Relaxed structures from a DFT study of interstitial Co in As2Se3 (P21/c)

They can include metastable forms and reference structures, such as a clean host or a free molecule. Learned potentials proposed many of the starting structures, and made any amorphous part.

A periodic cell (As24CoSe36, charge +3), relaxed in r2SCAN+rVV10:
61
Lattice="0 9.9959 0 0.1042 0 12.0943 12.9675 0 0.0064" pbc="T T T"
As 3.714 6.666 0.073
As 12.515 6.86 0.103
As 8.011 6.783 0.16
Se 4.221 8.84 0.986
Se 8.645 8.826 1.209
Se 0.376 8.907 1.267
Se 2.094 1.931 1.425
Se 6.241 1.952 1.455
Se 10.592 1.97 1.472
Se 2.296 5.794 1.844
Se 6.317 6.019 1.784
Se 11.054 6.057 1.851
As 5.842 8.091 2.864
As 10.243 8.106 2.863
As 1.854 7.868 2.978
As 0.377 2.856 3.248
As 4.859 2.988 3.193
As 9.256 3.032 3.196
Se 12.899 0.714 4.234
Se 4.272 0.881 4.213
Se 8.645 0.947 4.225
Se 0.316 6.99 4.617
Se 4.568 7.029 4.599
Se 8.893 7.003 4.554
Se 1.977 3.739 4.823
Se 10.995 3.746 4.778
Se 6.422 3.821 4.835
As 2.702 1.705 5.875
As 11.403 1.658 5.919
As 7.091 1.792 5.907
As 1.722 8.244 6.21
As 10.301 8.18 6.182
As 5.987 8.307 6.174
Se 10.957 6.148 7.255
Se 2.447 6.21 7.263
Se 6.416 6.222 7.309
Se 12.829 2.93 7.495
Se 4.104 2.964 7.469
Se 8.492 2.975 7.536
Se 8.751 9.029 7.865
Se 0.156 9.076 7.871
Se 4.484 9.242 7.858
As 4.042 7.101 8.84
As 8.139 6.946 8.899
As 12.528 6.97 8.894
As 2.569 2.08 9.107
As 7.145 1.865 9.224
As 11.55 1.874 9.229
Se 6.322 3.909 10.24
Se 2.133 4.157 10.239
Se 11.082 3.949 10.307
Se 6.794 8.009 10.618
Se 11.154 8.013 10.635
Se 2.333 8.016 10.659
Se 4.056 1.045 10.815
Se 8.743 1.154 10.881
Se 0.2 1.114 11.098
As 9.381 3.198 11.927
As 4.869 3.096 11.988
As 0.717 3.285 12.013
Co 2.267 9.975 12.086

A periodic cell (As24CoSe36, charge +3, atomic moments summing to 1.9 μB), relaxed in r2SCAN+rVV10:
61
Lattice="0 9.9959 0 0.1042 0 12.0943 12.9675 0 0.0064" pbc="T T T"
Co 2.163 9.992 0.006
As 12.527 6.885 0.126
As 3.825 6.686 0.163
As 8.095 6.736 0.18
Se 4.436 8.793 1.142
Se 8.696 8.807 1.208
Se 1.992 1.976 1.347
Se 0.314 8.931 1.304
Se 6.226 1.969 1.474
Se 10.565 2.027 1.456
Se 2.318 5.842 1.877
Se 6.508 5.905 1.85
Se 11.056 6.045 1.856
As 6.013 8.021 2.881
As 10.271 8.101 2.885
As 1.873 7.922 2.98
As 4.818 2.99 3.203
As 9.232 3.065 3.184
As 0.306 2.948 3.318
Se 4.226 0.878 4.208
Se 8.656 0.975 4.218
Se 12.87 0.776 4.261
Se 0.34 7.033 4.624
Se 4.594 7.003 4.577
Se 8.939 6.989 4.591
Se 11.032 3.796 4.736
Se 1.966 3.779 4.845
Se 6.37 3.805 4.868
As 2.675 1.721 5.878
As 7.076 1.772 5.9
As 11.393 1.729 5.963
As 6.005 8.259 6.147
As 10.32 8.218 6.208
As 1.755 8.267 6.222
Se 11.026 6.185 7.242
Se 2.464 6.211 7.259
Se 6.366 6.193 7.374
Se 4.089 2.954 7.477
Se 8.456 3.001 7.517
Se 12.805 2.985 7.532
Se 4.526 9.211 7.849
Se 8.743 9.014 7.891
Se 0.204 9.108 7.894
As 4.124 7.04 8.788
As 8.165 6.926 8.926
As 12.578 6.999 8.909
As 2.557 2.065 9.121
As 7.127 1.89 9.226
As 11.388 1.965 9.229
Se 2.114 4.143 10.228
Se 6.341 3.946 10.253
Se 10.889 4.08 10.261
Se 11.173 8.022 10.64
Se 6.833 7.964 10.655
Se 4.114 1.058 10.8
Se 2.44 8.012 10.758
Se 8.704 1.183 10.902
Se 12.962 1.199 10.97
As 0.606 3.304 11.945
As 9.301 3.254 11.932
As 4.872 3.102 11.984

A periodic cell (As24CoSe36, charge +3, atomic moments summing to 3.4 μB), relaxed in r2SCAN+rVV10 with forces of up to 0.12 eV/Å left:
61
Lattice="0 9.9959 0 0.1042 0 12.0943 12.9675 0 0.0064" pbc="T T T"
As 8.067 6.731 0.144
As 12.494 6.81 0.141
As 3.791 6.651 0.155
Se 4.385 8.763 1.139
Se 8.681 8.791 1.204
Se 0.248 8.848 1.284
Se 6.24 1.992 1.438
Se 1.986 2.06 1.422
Se 10.586 1.999 1.461
Se 6.496 5.901 1.831
Se 2.282 5.821 1.873
Se 10.998 5.987 1.855
As 5.976 8 2.881
As 10.276 8.059 2.874
As 1.813 7.917 2.966
As 0.387 2.954 3.247
As 4.833 2.971 3.198
As 9.217 3.043 3.182
Se 12.897 0.801 4.214
Se 4.255 0.86 4.2
Se 8.611 0.932 4.188
Se 0.307 6.991 4.624
Se 4.588 6.998 4.603
Se 8.915 6.989 4.574
Se 2.022 3.775 4.827
Se 6.419 3.803 4.816
Se 10.891 3.793 4.801
As 2.708 1.72 5.873
As 11.389 1.714 5.905
As 7.084 1.764 5.893
As 1.716 8.241 6.211
As 6.001 8.248 6.185
As 10.307 8.199 6.197
Se 2.401 6.186 7.257
Se 6.501 6.17 7.29
Se 10.971 6.16 7.275
Se 4.118 2.97 7.46
Se 8.475 2.975 7.517
Se 12.804 2.963 7.488
Se 8.781 9.033 7.902
Se 0.169 9.102 7.883
Se 4.493 9.161 7.877
As 4.035 7.008 8.838
As 8.174 6.923 8.908
As 12.557 6.992 8.892
As 2.613 2.043 9.118
As 7.115 1.905 9.217
As 11.415 1.963 9.21
Se 6.393 3.977 10.236
Se 2.143 4.139 10.21
Se 10.896 4.063 10.259
Se 6.805 7.966 10.63
Se 2.437 7.902 10.663
Se 11.151 7.971 10.653
Se 4.177 1.113 10.8
Se 8.71 1.171 10.887
Se 13.005 1.199 10.952
As 4.896 3.152 11.949
As 9.324 3.232 11.945
As 0.633 3.312 11.929
Co 2.265 9.98 12.089

A periodic cell (As24CoSe36, charge +1, atomic moments summing to 1.9 μB), relaxed in r2SCAN+rVV10:
61
Lattice="0 9.9959 0 0.1042 0 12.0943 12.9675 0 0.0064" pbc="T T T"
Co 2.181 0.003 0.022
As 3.831 6.672 0.164
As 8.115 6.76 0.172
As 12.519 6.808 0.15
Se 4.417 8.798 1.12
Se 8.76 8.821 1.194
Se 0.309 8.875 1.238
Se 1.987 2.076 1.433
Se 6.217 2.002 1.474
Se 10.575 2.044 1.493
Se 2.332 5.874 1.902
Se 6.555 5.954 1.876
Se 11.033 6.009 1.891
As 5.99 8.069 2.887
As 10.33 8.101 2.881
As 1.814 7.979 2.957
As 0.463 2.996 3.221
As 4.831 3.034 3.205
As 9.173 3.063 3.208
Se 4.237 0.915 4.197
Se 8.582 0.943 4.2
Se 12.893 0.871 4.207
Se 0.328 7.026 4.622
Se 4.629 7.031 4.613
Se 8.957 7.048 4.589
Se 2.034 3.801 4.868
Se 6.395 3.816 4.878
Se 10.762 3.819 4.876
As 11.379 1.748 5.916
As 2.714 1.752 5.903
As 7.06 1.764 5.913
As 10.358 8.245 6.216
As 1.734 8.258 6.223
As 6.038 8.26 6.214
Se 2.415 6.207 7.256
Se 6.653 6.189 7.253
Se 11.023 6.192 7.25
Se 4.121 2.982 7.504
Se 8.462 2.961 7.54
Se 12.786 2.978 7.519
Se 0.211 9.095 7.928
Se 4.525 9.139 7.922
Se 8.835 9.066 7.93
As 8.245 6.945 8.919
As 3.986 7.014 8.902
As 12.586 6.975 8.924
As 7.089 1.907 9.249
As 11.423 1.94 9.244
As 2.635 2.03 9.169
Se 6.387 4 10.24
Se 2.119 4.137 10.221
Se 10.859 4.057 10.254
Se 6.845 7.962 10.636
Se 2.463 7.932 10.69
Se 11.2 8.006 10.656
Se 4.142 1.134 10.886
Se 8.657 1.183 10.935
Se 12.998 1.21 11.005
As 4.901 3.201 11.979
As 9.302 3.245 11.957
As 0.619 3.333 11.957

A periodic cell (As24CoSe36, charge -1), relaxed in r2SCAN+rVV10:
61
Lattice="0 9.9959 0 0.1042 0 12.0943 12.9675 0 0.0064" pbc="T T T"
As 12.496 6.542 0.021
As 3.752 6.538 0.23
As 8.222 6.749 0.157
Co 1.564 7.365 0.517
Se 4.517 8.65 1.174
Se 8.858 8.801 1.199
Se 12.965 8.967 1.223
Se 1.921 2.003 1.511
Se 6.245 1.983 1.512
Se 10.561 2.054 1.498
Se 6.768 5.882 1.915
Se 10.997 5.897 1.867
Se 2.385 5.723 1.985
As 1.647 8.172 2.759
As 6.094 7.993 2.877
As 10.421 8.006 2.881
As 0.519 3.036 3.223
As 4.839 3.019 3.22
As 9.14 3.049 3.219
Se 4.236 0.898 4.207
Se 8.565 0.914 4.205
Se 12.853 0.925 4.237
Se 0.252 6.985 4.46
Se 4.638 7.017 4.598
Se 8.907 7.005 4.579
Se 2.07 3.791 4.919
Se 6.379 3.804 4.912
Se 10.687 3.844 4.896
As 2.737 1.725 5.942
As 7.049 1.738 5.928
As 11.348 1.789 5.942
As 1.636 8.194 6.072
As 10.319 8.206 6.18
As 5.97 8.218 6.266
Se 2.286 6.211 7.25
Se 11 6.191 7.246
Se 6.591 6.186 7.336
Se 12.77 2.994 7.541
Se 4.132 2.936 7.556
Se 8.428 2.954 7.551
Se 0.091 9.139 7.725
Se 4.397 9.127 7.916
Se 8.82 9.072 7.915
As 8.25 6.956 8.927
As 12.602 7.065 8.886
As 3.65 7.124 9.062
As 2.731 1.909 9.28
As 7.043 1.916 9.275
As 11.364 1.975 9.254
Se 10.739 4.089 10.24
Se 6.438 4.034 10.262
Se 2.185 4.052 10.269
Se 2.059 8.311 10.502
Se 11.2 8.016 10.626
Se 6.858 7.926 10.672
Se 4.274 1.108 10.968
Se 8.616 1.162 10.955
Se 12.9 1.223 10.952
As 4.936 3.18 11.985
As 9.248 3.241 11.968
As 0.665 3.261 11.995

A periodic cell (As24CoSe36, charge -1, atomic moments summing to 1.7 μB), relaxed in r2SCAN+rVV10 with forces of up to 0.13 eV/Å left:
61
Lattice="0 9.9959 0 0.1042 0 12.0943 12.9675 0 0.0064" pbc="T T T"
As 8.188 6.746 0.162
As 3.765 6.649 0.252
Co 1.499 7.358 0.515
Se 4.526 8.741 1.214
Se 8.838 8.809 1.185
Se 0.175 9.097 1.353
Se 6.224 2.019 1.512
Se 10.558 2.032 1.504
Se 1.943 2.13 1.516
Se 10.988 5.884 1.792
Se 6.703 5.865 1.891
Se 2.376 5.726 1.954
As 10.44 8.033 2.828
As 6.091 7.988 2.882
As 1.718 8.254 2.86
As 4.827 3.036 3.235
As 9.131 3.037 3.214
As 0.503 3.068 3.239
Se 4.222 0.916 4.224
Se 8.553 0.912 4.214
Se 12.845 0.948 4.239
Se 0.296 7.047 4.511
Se 8.97 7.009 4.525
Se 4.639 6.991 4.589
Se 2.058 3.824 4.938
Se 6.391 3.801 4.916
Se 10.659 3.851 4.897
As 2.707 1.747 5.947
As 7.038 1.735 5.938
As 11.341 1.798 5.939
As 1.67 8.226 6.123
As 10.368 8.201 6.158
As 5.98 8.198 6.252
Se 10.993 6.167 7.222
Se 2.318 6.225 7.258
Se 6.628 6.165 7.304
Se 4.105 2.948 7.568
Se 8.429 2.945 7.561
Se 12.749 2.963 7.566
Se 0.087 9.12 7.756
Se 8.832 9.041 7.88
Se 4.446 9.084 7.944
As 8.26 6.943 8.924
As 12.581 7.03 8.874
As 3.724 7.059 9.062
As 2.691 1.922 9.283
As 7.027 1.918 9.277
As 11.364 1.865 9.258
Se 10.748 3.997 10.199
Se 2.104 4.064 10.248
Se 6.439 4.044 10.258
Se 2.133 8.274 10.47
Se 11.181 7.934 10.632
Se 6.86 7.935 10.653
Se 4.244 1.159 10.978
Se 8.581 1.151 10.963
Se 12.916 1.15 10.952
As 0.589 3.248 11.973
As 4.928 3.226 11.985
As 9.266 3.221 11.957
As 12.512 6.373 12.01

A periodic cell (As24CoSe36, atomic moments summing to 1.1 μB), relaxed in r2SCAN+rVV10 with forces of up to 0.12 eV/Å left:
61
Lattice="0 9.9959 0 0.1042 0 12.0943 12.9675 0 0.0064" pbc="T T T"
As 3.834 6.644 0.236
As 8.146 6.748 0.158
Co 1.563 7.285 0.439
Se 4.507 8.746 1.203
Se 8.799 8.81 1.182
Se 0.126 8.902 1.269
Se 1.904 2.041 1.507
Se 6.235 1.996 1.507
Se 10.551 2.032 1.498
Se 6.682 5.881 1.904
Se 10.975 5.92 1.85
Se 2.425 5.773 2.01
As 6.075 8.006 2.891
As 10.349 8.028 2.864
As 1.735 8.121 2.887
As 0.483 3.034 3.231
As 4.834 3.022 3.22
As 9.128 3.035 3.213
Se 4.223 0.913 4.223
Se 8.554 0.914 4.215
Se 12.853 0.915 4.23
Se 0.284 7.027 4.538
Se 4.637 7.002 4.598
Se 8.925 7 4.567
Se 2.041 3.796 4.922
Se 6.381 3.795 4.908
Se 10.677 3.825 4.893
As 7.042 1.738 5.942
As 11.343 1.778 5.943
As 2.715 1.74 5.952
As 1.685 8.225 6.143
As 5.99 8.22 6.243
As 10.333 8.223 6.175
Se 2.315 6.202 7.244
Se 11.001 6.185 7.22
Se 6.633 6.171 7.279
Se 4.116 2.961 7.557
Se 8.434 2.957 7.555
Se 12.755 2.982 7.552
Se 0.101 9.129 7.77
Se 8.818 9.045 7.904
Se 4.453 9.073 7.937
As 8.235 6.933 8.923
As 12.581 7.034 8.862
As 3.776 7.015 9.011
As 2.716 1.941 9.28
As 7.035 1.934 9.275
As 11.362 1.966 9.275
Se 10.742 4.084 10.243
Se 2.141 4.075 10.264
Se 6.444 4.059 10.257
Se 2.216 8.231 10.451
Se 6.833 7.94 10.644
Se 11.152 8.016 10.591
Se 8.606 1.166 10.948
Se 4.267 1.154 10.966
Se 12.916 1.188 10.958
As 0.616 3.247 11.976
As 4.948 3.212 11.982
As 9.246 3.232 11.974
As 12.476 6.578 12.072

A periodic cell (As24CoSe36, atomic moments summing to 2.4 μB), relaxed in r2SCAN+rVV10:
61
Lattice="0 9.9959 0 0.1042 0 12.0943 12.9675 0 0.0064" pbc="T T T"
Co 2.175 0.005 0.018
As 12.531 6.777 0.141
As 3.784 6.623 0.156
As 8.107 6.76 0.163
Se 4.39 8.781 1.119
Se 8.782 8.813 1.19
Se 0.33 8.897 1.268
Se 2.021 2.083 1.434
Se 6.224 2.037 1.476
Se 10.583 2.037 1.497
Se 2.307 5.86 1.894
Se 6.548 5.967 1.873
Se 11.027 5.963 1.86
As 5.97 8.089 2.875
As 10.35 8.064 2.866
As 1.82 8.033 2.958
As 0.492 2.983 3.22
As 4.842 3.043 3.212
As 9.179 3.049 3.215
Se 4.258 0.917 4.218
Se 8.591 0.931 4.234
Se 12.906 0.861 4.214
Se 0.331 7.034 4.608
Se 4.624 7.037 4.602
Se 8.962 7.03 4.574
Se 2.047 3.8 4.874
Se 6.41 3.831 4.886
Se 10.771 3.814 4.873
As 2.724 1.747 5.917
As 11.383 1.744 5.928
As 7.058 1.777 5.928
As 10.36 8.23 6.202
As 1.724 8.262 6.209
As 6.034 8.264 6.203
Se 2.401 6.205 7.248
Se 11.009 6.176 7.243
Se 6.646 6.192 7.256
Se 4.117 2.974 7.518
Se 12.793 2.972 7.528
Se 8.457 2.977 7.555
Se 0.189 9.094 7.906
Se 8.829 9.08 7.896
Se 4.511 9.15 7.916
As 3.955 7.027 8.901
As 8.24 6.96 8.911
As 12.575 6.966 8.916
As 2.627 1.978 9.169
As 7.069 1.944 9.264
As 11.446 1.919 9.255
Se 2.143 4.153 10.23
Se 6.393 4.045 10.27
Se 10.869 4.041 10.258
Se 6.838 7.971 10.632
Se 2.428 7.926 10.689
Se 11.193 7.971 10.654
Se 4.119 1.112 10.857
Se 8.639 1.194 10.94
Se 13.024 1.226 11.01
As 4.887 3.232 11.988
As 9.311 3.247 11.968
As 0.667 3.383 11.964

A periodic cell (As24CoSe36, charge +2, atomic moments summing to 1.1 μB), relaxed in r2SCAN+rVV10:
61
Lattice="0 9.9959 0 0.1042 0 12.0943 12.9675 0 0.0064" pbc="T T T"
As 12.523 6.86 0.105
As 3.817 6.666 0.158
As 8.088 6.737 0.159
Se 4.415 8.78 1.129
Se 8.705 8.802 1.188
Se 0.348 8.921 1.243
Se 2.006 1.989 1.355
Se 6.222 1.947 1.464
Se 10.567 2.01 1.455
Se 6.513 5.909 1.842
Se 2.31 5.834 1.873
Se 11.072 6.037 1.856
As 5.989 8.021 2.877
As 10.288 8.101 2.863
As 1.854 7.929 2.96
As 0.398 2.882 3.215
As 4.837 2.988 3.194
As 9.211 3.051 3.179
Se 12.882 0.763 4.226
Se 4.239 0.877 4.198
Se 8.625 0.951 4.204
Se 0.33 7.011 4.601
Se 4.599 6.993 4.588
Se 8.942 7 4.561
Se 1.987 3.744 4.816
Se 10.916 3.78 4.775
Se 6.387 3.797 4.862
As 2.691 1.708 5.878
As 11.387 1.721 5.919
As 7.068 1.755 5.9
As 6.004 8.243 6.173
As 10.323 8.211 6.191
As 1.733 8.251 6.205
Se 11.001 6.168 7.227
Se 2.436 6.215 7.269
Se 6.482 6.184 7.312
Se 4.092 2.947 7.482
Se 8.449 2.967 7.53
Se 12.794 2.968 7.504
Se 8.768 9.02 7.887
Se 0.187 9.085 7.886
Se 4.507 9.197 7.867
As 8.182 6.918 8.91
As 12.552 6.974 8.895
As 4.023 7.078 8.87
As 2.571 2.028 9.124
As 7.102 1.865 9.228
As 11.402 1.942 9.215
Se 6.316 3.928 10.234
Se 2.116 4.123 10.211
Se 10.878 4.054 10.249
Se 6.823 7.958 10.634
Se 11.171 8.018 10.627
Se 2.419 7.967 10.73
Se 4.077 1.038 10.841
Se 8.685 1.164 10.903
Se 12.974 1.181 10.962
As 9.301 3.231 11.931
As 0.61 3.292 11.927
As 4.868 3.099 11.984
Co 2.265 9.976 12.089

A periodic cell (As24CoSe36, charge +2, atomic moments summing to 2.8 μB), relaxed in r2SCAN+rVV10:
61
Lattice="0 9.9959 0 0.1042 0 12.0943 12.9675 0 0.0064" pbc="T T T"
As 8.071 6.739 0.145
As 12.48 6.806 0.123
As 3.805 6.65 0.157
Se 4.385 8.772 1.118
Se 8.694 8.796 1.186
Se 0.263 8.839 1.272
Se 1.983 2.058 1.416
Se 6.233 1.968 1.453
Se 10.587 2.007 1.467
Se 6.496 5.925 1.842
Se 2.301 5.815 1.878
Se 10.995 5.997 1.853
As 5.964 8.026 2.885
As 10.267 8.075 2.866
As 1.808 7.908 2.96
As 0.413 2.954 3.243
As 4.842 2.997 3.19
As 9.211 3.039 3.186
Se 12.901 0.807 4.21
Se 4.237 0.883 4.186
Se 8.62 0.93 4.194
Se 0.306 6.992 4.616
Se 4.588 6.993 4.596
Se 8.912 7.004 4.575
Se 2.012 3.773 4.843
Se 10.866 3.791 4.815
Se 6.401 3.793 4.855
As 2.706 1.721 5.878
As 7.081 1.75 5.895
As 11.394 1.716 5.91
As 1.717 8.238 6.206
As 5.998 8.247 6.181
As 10.31 8.215 6.195
Se 2.411 6.187 7.242
Se 10.987 6.172 7.235
Se 6.53 6.173 7.275
Se 4.117 2.967 7.468
Se 8.478 2.961 7.516
Se 12.804 2.969 7.495
Se 8.772 9.037 7.896
Se 0.188 9.079 7.899
Se 4.489 9.153 7.881
As 4.009 7.006 8.842
As 8.182 6.928 8.905
As 12.548 6.965 8.9
As 2.616 2.049 9.124
As 7.124 1.89 9.224
As 11.427 1.938 9.206
Se 6.393 3.967 10.237
Se 10.897 4.04 10.248
Se 2.123 4.143 10.206
Se 6.803 7.96 10.623
Se 11.159 7.996 10.638
Se 2.441 7.9 10.669
Se 4.163 1.121 10.812
Se 8.696 1.17 10.905
Se 13.004 1.188 10.974
As 9.32 3.227 11.944
As 0.62 3.309 11.927
As 4.91 3.155 11.967
Co 2.266 9.979 12.089

A periodic cell (As24CoSe36, charge -3), relaxed in r2SCAN+rVV10 with forces of up to 0.16 eV/Å left:
61
Lattice="0 9.9959 0 0.1042 0 12.0943 12.9675 0 0.0064" pbc="T T T"
As 3.733 6.381 0.139
As 8.062 6.696 0.159
As 12.566 6.743 0.178
Co 2.672 4.04 0.279
Se 8.799 8.758 1.146
Se 0.15 8.89 1.233
Se 4.384 8.893 1.177
Se 6.258 2.031 1.549
Se 10.546 2.01 1.454
Se 2.025 2.087 1.544
Se 2.404 5.705 1.929
Se 6.519 5.947 1.863
Se 11 5.901 1.859
As 10.379 8.027 2.829
As 5.9 8.169 2.764
As 1.751 8.413 2.876
As 0.558 3.014 3.217
As 4.855 3.008 3.221
As 9.121 2.99 3.186
Se 8.578 0.88 4.23
Se 12.932 0.896 4.238
Se 4.283 0.908 4.285
Se 4.557 7.076 4.544
Se 0.341 7.173 4.529
Se 8.955 7.019 4.552
Se 2.082 3.843 4.91
Se 6.456 3.828 4.867
Se 10.682 3.823 4.852
As 2.754 1.786 5.944
As 7.059 1.779 5.937
As 11.35 1.782 5.915
As 5.977 8.238 6.151
As 10.38 8.192 6.186
As 1.688 8.297 6.167
Se 11.019 6.142 7.235
Se 2.324 6.221 7.193
Se 6.671 6.19 7.204
Se 4.176 2.984 7.509
Se 8.469 2.962 7.54
Se 12.735 2.958 7.554
Se 8.854 9.039 7.897
Se 0.149 9.086 7.923
Se 4.512 9.076 7.909
As 3.859 6.948 8.916
As 8.209 6.925 8.905
As 12.611 6.941 8.908
As 2.739 1.862 9.166
As 6.965 2.025 9.25
As 11.445 1.869 9.318
Se 2.256 4.213 10.134
Se 10.69 4.005 10.205
Se 6.421 4.149 10.208
Se 6.793 7.927 10.625
Se 2.445 7.832 10.655
Se 11.2 7.877 10.659
Se 4.269 1.094 10.775
Se 8.498 1.157 10.93
Se 0.131 1.271 10.93
As 9.205 3.203 11.948
As 0.636 3.536 11.867
As 4.786 3.21 11.963

A periodic cell (As24CoSe36, charge -3, atomic moments summing to 1.2 μB), relaxed in r2SCAN+rVV10 with forces of up to 0.20 eV/Å left:
61
Lattice="0 9.9959 0 0.1042 0 12.0943 12.9675 0 0.0064" pbc="T T T"
As 3.658 6.781 0.127
As 8.132 6.629 0.165
Se 8.883 8.639 1.231
Se 4.381 8.803 1.193
Se 12.935 8.841 1.252
Se 2.011 2.082 1.448
Co 0.099 5.131 1.428
Se 10.601 1.88 1.476
Se 6.214 2.025 1.461
Se 6.532 5.891 1.869
Se 10.831 5.495 1.974
Se 2.107 6.011 1.976
As 5.989 8.043 2.83
As 10.431 7.75 2.877
As 1.534 8.309 2.926
As 0.525 3.282 2.965
As 9.274 2.986 3.197
As 4.809 3.05 3.184
Se 8.587 0.86 4.236
Se 4.194 0.955 4.198
Se 0.044 0.77 4.413
Se 0.276 7.045 4.626
Se 8.855 6.988 4.615
Se 4.571 7.102 4.571
Se 10.887 3.719 4.814
Se 6.43 3.813 4.826
Se 2.058 3.959 4.771
As 2.58 1.865 5.828
As 7.069 1.768 5.901
As 11.47 1.659 5.958
As 10.292 8.191 6.17
As 1.579 8.332 6.223
As 6.047 8.266 6.161
Se 10.91 6.123 7.217
Se 6.614 6.194 7.232
Se 2.382 6.256 7.205
Se 4.092 3.026 7.466
Se 8.48 2.963 7.518
Se 12.798 2.973 7.565
Se 8.797 9.064 7.911
Se 4.545 9.163 7.854
Se 13.031 9.022 7.986
As 12.472 6.848 8.923
As 8.222 6.945 8.904
As 3.945 7.031 8.862
As 7.064 1.967 9.241
As 2.676 2.081 9.227
As 11.453 1.838 9.288
Se 2.25 4.238 10.246
Se 10.812 3.996 10.27
Se 6.525 4.088 10.263
Se 2.564 8.097 10.555
Se 11.061 7.683 10.692
Se 6.844 7.908 10.672
Se 4.3 1.231 10.842
Se 8.606 1.132 10.915
Se 12.964 1.11 10.894
As 4.926 3.265 11.939
As 9.337 3.171 11.985
As 13.017 6.761 12
As 0.705 3.474 12.075

A periodic cell (As24CoSe36, charge +1, atomic moments summing to 1.9 μB), relaxed in r2SCAN+rVV10 with forces of up to 0.14 eV/Å left:
61
Lattice="0 9.9959 0 0.1042 0 12.0943 12.9675 0 0.0064" pbc="T T T"
As 12.386 6.733 0.114
As 3.734 6.765 0.068
As 8.13 6.694 0.151
Se 0.095 8.795 1.124
Se 4.433 8.801 1.116
Se 8.708 8.802 1.113
Se 10.594 1.924 1.481
Se 1.926 1.988 1.46
Se 6.205 1.978 1.494
Se 2.257 5.905 1.794
Se 6.557 5.879 1.814
Se 10.882 5.896 1.836
As 1.661 8.021 2.796
As 5.992 8.014 2.796
As 10.287 8.037 2.787
As 0.521 3.022 3.174
As 4.826 3.044 3.21
As 9.168 2.986 3.166
Se 4.245 0.941 4.228
Se 8.545 0.901 4.205
Se 12.917 0.916 4.208
Se 0.254 7 4.504
Se 4.594 7.03 4.545
Se 8.913 7.026 4.531
Se 2.081 3.838 4.84
Se 6.418 3.839 4.85
Se 10.716 3.795 4.836
As 2.724 1.803 5.923
As 7.051 1.795 5.912
As 11.388 1.764 5.909
As 1.633 8.246 6.102
As 5.992 8.262 6.137
As 10.357 8.253 6.095
Se 2.332 6.213 7.176
Se 10.972 6.194 7.17
Se 6.685 6.196 7.285
Se 4.137 3.047 7.519
Se 8.482 3.013 7.513
Se 12.78 3.003 7.505
Se 0.145 9.076 7.846
Se 8.869 9.134 7.825
Se 4.462 9.186 7.754
As 8.42 7 8.832
As 3.747 7.155 8.85
As 12.528 6.96 8.866
As 2.736 2.008 9.223
As 7.066 1.989 9.196
As 11.396 1.963 9.222
Co 5.585 5.916 9.446
Se 2.156 4.102 10.254
Se 10.799 4.055 10.26
Se 6.651 4.063 10.447
Se 6.822 7.84 10.518
Se 11.117 7.977 10.583
Se 2.395 8.056 10.62
Se 4.33 1.18 10.863
Se 8.609 1.166 10.868
Se 12.968 1.172 10.883
As 0.629 3.213 11.95
As 4.898 3.169 12.018
As 9.32 3.173 11.99

A periodic cell (As24CoSe36, atomic moments summing to 1.1 μB), relaxed in r2SCAN+rVV10 with forces of up to 0.14 eV/Å left:
61
Lattice="0 9.9959 0 0.1042 0 12.0943 12.9675 0 0.0064" pbc="T T T"
As 3.831 6.77 0.149
As 12.516 6.857 0.121
Co 7.367 4.53 0.52
Se 8.516 8.462 1.173
Se 4.582 8.778 1.193
Se 0.147 8.899 1.195
Se 6.256 2.284 1.426
Se 1.917 2.096 1.51
Se 10.559 2.005 1.573
Se 11.03 5.912 1.823
Se 2.259 5.964 1.842
Se 6.137 5.554 2.161
As 10.258 7.986 2.776
As 1.737 8.095 2.836
As 6.079 7.869 2.874
As 9.123 3.029 3.284
As 0.534 3.113 3.254
As 4.814 3.125 3.298
Se 4.3 0.908 4.209
Se 12.895 0.979 4.225
Se 8.586 0.883 4.267
Se 9.006 6.963 4.593
Se 0.34 7.087 4.563
Se 4.499 7.079 4.628
Se 2.115 3.846 4.926
Se 6.447 3.764 4.947
Se 10.682 3.838 4.945
As 2.768 1.748 5.905
As 7.042 1.692 5.99
As 11.392 1.79 5.964
As 10.417 8.245 6.134
As 1.765 8.286 6.168
As 5.97 8.254 6.155
Se 6.635 6.195 7.168
Se 11.14 6.229 7.217
Se 2.352 6.238 7.265
Se 4.144 2.954 7.56
Se 8.428 2.952 7.6
Se 12.781 3.019 7.58
Se 8.86 9.068 7.817
Se 4.538 9.116 7.934
Se 0.25 9.167 7.874
As 8.282 6.926 8.77
As 3.95 6.999 8.921
As 12.646 7.072 8.915
As 2.685 1.945 9.242
As 11.365 2.01 9.293
As 7.062 1.951 9.351
Se 2.145 4.093 10.233
Se 10.748 4.135 10.285
Se 6.473 4.132 10.395
Se 6.935 7.792 10.567
Se 2.555 8.025 10.64
Se 11.225 8.083 10.605
Se 4.229 1.168 10.949
Se 8.623 1.133 10.981
Se 12.92 1.233 10.978
As 4.746 3.283 11.939
As 8.524 6.456 11.909
As 9.314 3.186 12.021
As 0.621 3.299 11.978
